Computed values

Al₄CuPd₂ [Cmmm] was studied in r2SCAN meta-GGA, where its theoretical VBM–CBM gap equals 0.00 eV.
CdIn₂O₆Zn₂ [R3m] ((11-20)-plane biaxial strain: -3%) was studied in HSE06 hybrid DFT, where its softest optical mode frequency at q = 0 (negative if unstable) equals 41.50 cm⁻¹.
Within rev-vdW-DF2, Ga₂SeTe [R3m] (remark: without LO-TO splitting) is found to have a highest-frequency Γ mode without LO–TO splitting of 281 cm⁻¹.
AlMgPtRu [F-43m] was studied in r2SCAN meta-GGA, where its ρ(300 K) equals 3.2 micro-ohm cm.
K2TeCl4 [I4/mmm] was studied in BEEF-vdW, where its atomic volume equals 33.6 Å3/atom.
HgSTe₃Zn₃ [Cm] was studied in Stillinger-Weber (force field), where its speed of sound (shear waves, polycrystal) equals 1.911 km s⁻¹ and its Debye temperature Θ_D from the average sound velocity equals 212.2 K.
Within PET-OMat-S (machine-learned potential), vacancy-ordered double perovskite Br₆Cs₂Hf [Fm-3m] (keeping the Cs₂HfCl₆ lattice) (remark: without LO-TO splitting) is found to have a highest-frequency Γ mode without LO–TO splitting of 201 cm⁻¹.
Within HSE06 hybrid DFT, AlC₂Hf₄Si [P-6m2] (keeping the Ti₄AlSiC₂ lattice) is found to have a theoretical VBM–CBM gap of 0.00 eV.
Within PBEsol+SOC, CuLaYZn [F-43m] (remark: without LO-TO splitting) is found to have a highest-frequency Γ mode without LO–TO splitting of 136 cm⁻¹.
Within PET-OMat-S (machine-learned potential), AlGaY [P-6m2] is found to have a ΔE_f of -0.59 eV atom⁻¹.
Ti3AlC [Pm-3m] (-1.2% biaxial strain in the (001) plane) was studied in HSE03, where its theoretical VBM–CBM gap equals 0.00 eV.
Measurements on O4ScV (I41/a) find a highest zone-centre phonon of 826.1 cm⁻¹ (powder, Raman). O₄ScV [P2/c] was studied in DFT (PBEsol) (remark: without LO-TO splitting), where its highest-frequency Γ mode without LO–TO splitting equals 846 cm⁻¹.
Within MACE-MPA-0 (machine-learned potential), Ag₃NO₃S [R3c] is found to have a ΔE_f of -0.47 eV atom⁻¹.
Ta5Bi [Cmmm] was studied in r2SCAN meta-GGA, where its near-Fermi-level density of states (DOS, window half-width ≈ 0.4 eV) equals 0.656 states/eV per atom and its largest normal-mode wavenumber at the simulation cell's Brillouin-zone center equals 186.2 cm⁻¹.
Within r2SCAN meta-GGA, N₂TaTi [P321] is found to have a ΔE_f of -1.50 eV atom⁻¹.
Al₄As₄SZn [R3m] was studied in DFT (PBEsol), where its softest optical mode frequency at q = 0 (negative if unstable) equals 49.49 cm⁻¹.